Calculated properties

crystal, space group, system, observed, method, remark, result
Ga5PAs4, R3m, -, "Ga5PAs4 (alloy, F-43m): band gap = 1.62 eV (300 K)", LDA, -, calculated widest DOS gap near the Fermi level EF 0.714 eV; calculated E_gap (HOMO-LUMO) 0.714 eV
TaN, -, "(10-10) film, about 8 Å thick, with Zr for the outermost Ta", -, PBEsol, -, vacuum work function 3.6 eV
2H-gallium phosphide, -, "(10-10) surface plane, 13.2 Å film", "GaP (P63mc): band gap = 2.19 eV (nanostructure, film, 10 K, photoluminescence excitation)", HSE06@PBE, -, calculated smallest direct gap 2.206 eV
Nb2AsP, Imm2, -, -, PBE, -, calculated Eg 0.0 eV
In2GaAs2Sb, P3m1, "Te-on-As substitution (next to 4 In), 1 in 8", -, SCAN, -, "near-Fermi-level density of states (DOS, window half-width ≈ 0.4 eV) 0.125 states/eV per atom"
GaSn, P6_3/mmc, "(10-10) surface plane, 15.3 Å film", -, LDA, -, vacuum work function 4.4 eV
TaNbO5, P2_1/m, "(010) surface plane, 5.7 Å film", -, PBEsol, -, γ_surf 0.7 J m⁻²
Mg2CdZn2CuO6, Cm, -, -, PBE, doubtful, "near-Fermi-level density of states (DOS, window half-width ≈ 0.4 eV) 0.245 states/eV per atom; spin polarization ratio near the Fermi energy -67.86 %"
GaAlN2, P3m1, -, -, LDA, -, cell length a 3.124 Å; lattice constant c 5.061 Å
Al4As3F3, Cm, -, -, HSE06@PBE, -, calculated Eg 2.7 eV
spinel LiTi2O4, -, -, -, GFN1-xTB (tight binding), -, calculated Eg 0.0 eV
Ga6N5P, Cm, "neutral Ga-site vacancy (site 2 of 6), 24-atom cell", -, HSEsol, "doubtful: the moment doesn't fit the electron count, so bands are partly filled on this k-mesh", calculated widest DOS gap near the Fermi level EF 0.309 eV; calculated E_gap (HOMO-LUMO) 0.000 eV; net μ_spin per cell 2 Bohr magnetons; largest on-site spin moment 0.497 Bohr magnetons
α-gallium oxide, -, "(0001) surface plane, 9.0 Å film", -, SevenNet-0+D3(BJ) (machine-learned potential), -, γ_surf 1.2 J m⁻²
TiSSe, P3m1, "sheet, 5 layers", -, PBE+D3(BJ), -, average nearest-neighbor distance 2.451 Å; vertical distance between the top and bottom atoms 26.08 Å; avg. interlayer spacing 5.770 Å
LaNiBP, P4/nmm, "(100) surface, 10.1 Å film", -, PBE, doubtful: it includes the strain energy of another functional's geometry, γ_surf 1.2 J m⁻²
PdAu3, I4/mmm, "(100) surface, 4.1 Å film", -, r2SCAN, -, vacuum work function 5.4 eV